Calculated properties

According to r2SCAN, the (001) GeSiTi surface (P2/c) (film 4.2 angstroms in thickness) has a work function of 3.92 eV.
At the r2SCAN+rVV10 level, a neutral Mo-on-Se antisite defect (Mo(Se)) (next to 3 Mo) in Mo3S4Se4W (Pmm2) (24 atoms per supercell) shows a net spin moment of the cell of 2 μB and a largest spin moment on one atom of 1.953 μB.
According to HSE06, V substituting for Nb in NbNi5 (F-43m) (1 in 4) has a density of states within about 0.4 eV of the Fermi level of 0.487 states/eV per atom.
According to r2SCAN+rVV10, the (100) Mg3O4Zn surface (P4/nmm) (film 4.5 angstroms in thickness) has a surface energy of 2.58 J/m².
According to SevenNet-l3i5 (machine-learned potential), Al5GdNi2 (C2/m) has a volume of 16.5 Å³ per atom.
At the r2SCAN level, an As dopant on an O site (As(O)) (site 4 of 5) in Bi2O10Se3 (C2/c) (1/20 substitution) shows a net spin moment of the cell of 1 μB.
At the r2SCAN level, the (0001) Sn2Ta surface (P6222) (film 7.4 angstroms in thickness) shows a work function of 4.25 eV.
At the optPBE-vdW level, the (100) GeLaPt2 surface (Pnma) (film 11.4 angstroms in thickness) (remark: doubtful: it includes the strain energy of another functional's geometry) shows a surface energy of 1.38 J/m².
According to rev-vdW-DF2, CMoNbRu (P-6m2) has a density of states within about 0.2 eV of the Fermi level of 0.612 states/eV per atom.
At the WC level, the (110) AsCoNi surface (F-43m) (film 5.7 angstroms in thickness) shows a density of states within about 0.2 eV of the Fermi level of 0.689 states/eV per atom.
At the PBEsol level, MgTe (P42/mnm) shows a volume of 34.9 Å³ per atom. Experiment gives MgTe (P63mc) a volume of 32.42 Å³/atom (diffraction).
At the r2SCAN+D3(BJ)-ATM level, P substituting for O (next to 2 Ta) in Ca2Ta2O7 (Fd-3m) (1 in 28) shows a net spin moment of the cell of 1 μB and a largest spin moment on one atom of 0.453 μB.
At the r2SCAN level, a neutral B interstitial (B(i)) in B2TiW (Pmc21) (32 atoms per supercell) shows a largest shift of a host atom of 0.299 Å.
According to SOGGA11, BiIn4Sb3Sn4 (P3m1) (remark: doubtful: it includes the strain energy of another functional's geometry) has an energy of formation of -0.10 eV per atom.
According to rev-vdW-DF2, the (010) InMgNi surface (Pnma) (film 6.4 angstroms in thickness) (remark: doubtful: it includes the strain energy of another functional's geometry) has a surface energy of 1.07 J/m².
According to SG4, a neutral Cu-site vacancy (V(Cu)) (9-fold site) in Cu3MgSr3 (P21/m) (28 atoms per supercell, pure elements as reference) (remark: doubtful: it includes the strain energy of another functional's geometry) has a defect formation energy of 0.05 eV.
According to TM, the (11-20) AuCsF6 surface (R-3m) (film 16.1 angstroms in thickness) (remark: doubtful: it includes the strain energy of another functional's geometry) has a surface energy of 0.10 J/m².
At the PET-OMAD-S (machine-learned potential) level, Ga4PdPtSc2 (Amm2) shows a volume of 16.5 Å³ per atom.
At the WC level, the (11-20) surface of CuCrS2 (R3m) (5.2 Å film) shows a net moment of 0.75 μB per atom.
According to r2SCAN, Pt3TaTi4 (Cmmm) has a mean distance from Ti to its 12 nearest neighbours of 2.831 Å.
According to r2SCAN+D3(BJ), the (11-20) SSe2TeZn4 surface (R3m) (film 10.0 angstroms in thickness) has a surface energy of 0.47 J/m².
At the HSE06 level, a neutral Br-site vacancy (V(Br)) in a sheet of Br6CdMn2 (36 atoms per supercell) shows an electron affinity of 3.14 eV.
According to HSE06, the (10-10) As2AuHf6 surface (P-62m) (film 19.3 angstroms in thickness) has a calculated band gap of 0.00 eV.
According to PET-OMat-S (machine-learned potential), the (010) PbSSeSn surface (Cm) (film 8.5 angstroms in thickness) has a surface energy of 0.22 J/m².